DFT results

Within DFT (PBE), Ga2AlAs3 (space group Cm) is found to have a calculated band gap of 0.52 eV.
SrPbTi2O6 (space group Pmm2) (on the lattice of SrPbZr2O6) was studied in DFT (PBE), where its calculated band gap equals 1.82 eV. In the lab, Pb0.5Sr0.5TiO3 (alloy) shows an optical gap of 3.55 eV (film).
Cu3In2GaSe6 (space group P-4m2) (+1% biaxial strain in the (001) plane, other dimensions held) was studied in DFT (PBE), where its calculated band gap equals 0.00 eV.
Sn2S3Se (space group Cm) (-0.75% biaxial strain in the (100) plane) was studied in PBE+D3, where its calculated band gap equals 1.00 eV.
Within GW (G₀W₀@PBE), ZrHfO4 (space group I41/a) is found to have a calculated band gap of 5.89 eV.
SiGe (space group R3m) was studied in rSCAN, where its calculated band gap equals 0.73 eV. When Si0.5Ge0.5 (alloy, amorphous) is measured, the optical gap is 1.43 eV (film, hydrogenated a-Si,Ge:H, about 50 at.% Ge, magnetron sputtered, Tauc plot).
wolframite-type scandium niobate was studied in HSEsol, where its calculated band gap equals 5.01 eV. Experimentally, it has a band gap of 4.8 eV (monoclinic wolframite-type, powder, UV-vis diffuse reflectance).
Within GW (G₀W₀@PBE), BAl2N3 (space group P3m1) is found to have a calculated band gap of 4.38 eV.